Computed values

r2SCAN run on (10-11)-oriented NiMn3Zr2 surface [R-3m, #166] finished: adsorption energy of COOH by r2SCAN = -2.85 eV, adsorption energy of HCOO by r2SCAN = -3.77 eV, adsorption energy of COOH less that of HCOO by r2SCAN = 0.92 eV
r2SCAN run on (101)-oriented FeB-type PtY surface finished: surface energy = 1.31 J/m2
r²SCAN+rVV10 run on Zn2Cu4La [I4/mmm, #139] finished: density = 8.24 g/cm³, energy above competing phases = 21 meV/atom, cohesive energy = 3.64 eV/atom, states at Fermi level = 0.39 per eV per atom
r2SCAN run on (01-12)-oriented Cr3Mg2LuS8 surface [R-3m, #166] finished: adsorption energy of whole H2 in r2SCAN = -0.24 eV
r2SCAN run on (112)-oriented Ni2CuO4 surface [C2/m, #12], slab: large finished: adsorption energy of H by r2SCAN = -1.27 eV
r2SCAN run on Ga16NbZr31 [Fmm2, #42] finished: density = 6.90 g/cm³, energy above competing phases = 3 meV/atom, cohesive energy = 5.27 eV/atom, states at Fermi level = 0.79 per eV per atom
r²SCAN+rVV10 run on NbFeO4 [C2/m, #12] finished: volume = 12.7 Å³/atom [lab value: volume = 12.11 Å³/atom (diffraction)]
G0W0 with the Bethe-Salpeter equation (from r²SCAN) run on YRbBr4 [C2/c, #15] finished: calculated optical gap by G0W0 and the Bethe-Salpeter equation = 5.31 eV, energy of the lowest direct exciton by G0W0 and the Bethe-Salpeter equation = 5.38 eV, calculated binding energy of the exciton that the optical gap counts = 1.70 eV